{"compound": "BiSbSe4", "space_group": "Cm", "method": "r2SCAN+rVV10", "mean atomic volume [Å^3/atom]": 27.6}
{"compound": "orthorhombic Ge₂As₂Se", "space_group": "No. 36", "method": "r2SCAN+rVV10", "mean atomic volume [Å^3/atom]": 24.2}
{"compound": "Ni8AlGe3", "space_group": "Pm", "method": "DFT-r2SCAN", "mean atomic volume [Å^3/atom]": 11.4}
{"compound": "cubic LiMgAs", "space_group": "No. 216", "method": "DFT-r2SCAN", "mean atomic volume [Å^3/atom]": 19.6}
{"compound": "tetragonal Be₂Si₉S₂₀", "space_group": "No. 111", "method": "DFT-HSE06", "mean atomic volume [Å^3/atom]": 23.6}
{"compound": "cubic Na₃Li₂₉Cu₁₀Al₂₂", "space_group": "No. 217", "method": "DFT-r2SCAN", "mean atomic volume [Å^3/atom]": 14.9}
{"compound": "orthorhombic HgZnTe₂", "space_group": "No. 33", "method": "DFT-HSE06", "mean atomic volume [Å^3/atom]": 32.0}
{"compound": "monoclinic RuAs₄", "space_group": "No. 14", "method": "r2SCAN+rVV10", "mean atomic volume [Å^3/atom]": 18.7}
{"compound": "beta-NaFeO2-type MgSiN₂", "method": "r2SCAN+rVV10", "mean atomic volume [Å^3/atom]": 10.6}
{"compound": "monoclinic Ti₂V₂O₉", "space_group": "No. 15", "method": "r2SCAN+U", "mean atomic volume [Å^3/atom]": 10.4}
{"compound": "hexagonal LiPt₂Sn₃", "space_group": "No. 194", "method": "DFT-r2SCAN", "mean atomic volume [Å^3/atom]": 19.1}
{"compound": "trigonal FeCo₂Si₆", "space_group": "No. 164", "method": "DFT-r2SCAN", "mean atomic volume [Å^3/atom]": 12.6}
{"compound": "LaRu2RhB2", "space_group": "Cmmm", "method": "DFT-r2SCAN", "mean atomic volume [Å^3/atom]": 13.6}
{"compound": "SrCa3Sb4S8F4", "space_group": "P1", "method": "r2SCAN+rVV10", "mean atomic volume [Å^3/atom]": 21.2}
{"compound": "hexagonal Hf₂V₃Si", "space_group": "No. 194", "system": "treated as non-magnetic", "method": "DFT-r2SCAN", "mean atomic volume [Å^3/atom]": 16.0}
{"compound": "cubic La₃Cu₃P₄", "space_group": "No. 220", "method": "DFT-PBEsol", "mean atomic volume [Å^3/atom]": 18.9}
{"compound": "rhombohedral CuBe₃CoO₅", "space_group": "No. 160", "method": "r2SCAN+U", "mean atomic volume [Å^3/atom]": 8.0}
{"compound": "rhombohedral AlSi₃C₃N", "space_group": "No. 160", "method": "DFT-HSE06", "mean atomic volume [Å^3/atom]": 10.3}
{"compound": "orthorhombic Th₄N₄S₃", "space_group": "No. 38", "method": "DFT-r2SCAN", "mean atomic volume [Å^3/atom]": 19.9}
{"compound": "vacancy-ordered double perovskite Cs2TeCl6", "space_group": "Fm-3m", "method": "rev-vdW-DF2", "mean atomic volume [Å^3/atom]": 31.4, "experiment": "volume = 31.65 Å³/atom (diffraction)"}
{"compound": "orthorhombic KTlBaZn₂Si₂Te₈", "space_group": "No. 16", "method": "DFT-HSE06", "mean atomic volume [Å^3/atom]": 33.4}
{"compound": "monoclinic Ca₇LaPt₂", "space_group": "No. 12", "method": "DFT-r2SCAN", "mean atomic volume [Å^3/atom]": 37.5}
{"compound": "monoclinic Na₂GeSi₃P₆", "space_group": "No. 5", "method": "DFT-HSE06", "mean atomic volume [Å^3/atom]": 21.3}
{"compound": "delafossite CuRhO₂", "method": "r2SCAN+rVV10", "mean atomic volume [Å^3/atom]": 11.6, "experiment": "volume = 11.71 Å³/atom (diffraction)"}
{"compound": "cubic Na₃GaF₆", "space_group": "No. 206", "method": "DFT-HSE06", "mean atomic volume [Å^3/atom]": 13.3}
{"compound": "orthorhombic Ru₂Ge", "space_group": "No. 62", "method": "DFT-r2SCAN", "mean atomic volume [Å^3/atom]": 13.8}
{"compound": "tetragonal NaLi₇Mg₄Cd₄Bi₈", "space_group": "No. 119", "method": "r2SCAN+rVV10", "mean atomic volume [Å^3/atom]": 26.4}
{"compound": "tetragonal SrAg₂SiS₄", "space_group": "No. 121", "method": "DFT-r2SCAN", "mean atomic volume [Å^3/atom]": 21.9}
{"compound": "LiDy6VO12", "space_group": "Cm", "method": "DFT-r2SCAN", "mean atomic volume [Å^3/atom]": 13.3}
{"compound": "orthorhombic Y₂W₃O₁₂", "space_group": "No. 60", "method": "DFT-r2SCAN", "mean atomic volume [Å^3/atom]": 21.1}
{"compound": "orthorhombic PdSi₂O₅", "space_group": "No. 62", "method": "DFT-HSE06", "mean atomic volume [Å^3/atom]": 19.9}
{"compound": "tetragonal SrAg₃SF", "space_group": "No. 139", "system": "treated as non-magnetic", "method": "DFT-r2SCAN", "mean atomic volume [Å^3/atom]": 18.4}